SCAN+rVV10 run on rhombohedral Br3CsSr(11-20) surface in R3c, #161, 8.4 Å film finished: ionisation energy = 6.79 eV
r2SCAN+D3(BJ) run on rhombohedral SSb2Se2 in R3m, #160, point defect Cl_S, 1 in 7 finished: unit-cell parameter a = 4.031 angstrom
WC run on tetragonal RhV(110) surface in P4/mmm, #123, 21.0 Å film finished: work function = 4.68 eV
PBEsol run on orthorhombic AgSSe2SrY(110) surface in Cmcm, #63, 7.8 Å film finished: specific surface energy = 0.71 J m⁻²
PBEsol run on tetragonal CaRh2Si2 in I4/mmm, #139 finished: density of states within about 0.4 eV of the Fermi energy = 0.352 states/eV per atom
r2SCAN run on hexagonal HfNi6Ta in P-6m2, #187, point defect Pd_Ni (site 1 of 2), 1 in 18 finished: energy of substitution = -0.05 eV
HSE12 run on tetragonal CuGaO3SSr2(100) surface in P4/nmm, #129, 5.8 Å film finished: theoretical energy band gap = 1.07 eV [experiment: bulk CuGaO3SSr2 (P4/nmm): band gap = 2.43 eV (powder, diffuse reflectance)]
r2SCAN+D3(BJ) run on β-O5V2 in P2_1/m, #11, point defect Sc_V (4-fold site), 1 in 8 finished: total spin magnetic moment of the cell = 2 μB, maximum local spin moment = 0.524 μB
BEEF-vdW run on trigonal AgGa4Zn7 in P-3m1, #164 finished: density of states within about 0.4 eV of the Fermi energy = 0.273 states/eV per atom
PBEsol run on tetragonal AgBHg2Se4(100) surface in I-4, #82, 8.6 Å film finished: ionisation energy = 4.91 eV
PBEsol run on orthorhombic AuNi5 in Cmmm, #65 finished: net magnetic moment μ = 0.47 Bohr magnetons per atom
HSE06 run on tetragonal B8Mg23N24Sc in I4/mmm, #139 finished: theoretical max. energy gap near E_F = 1.141 eV, theoretical energy gap between occupied and unoccupied states = 0.000 eV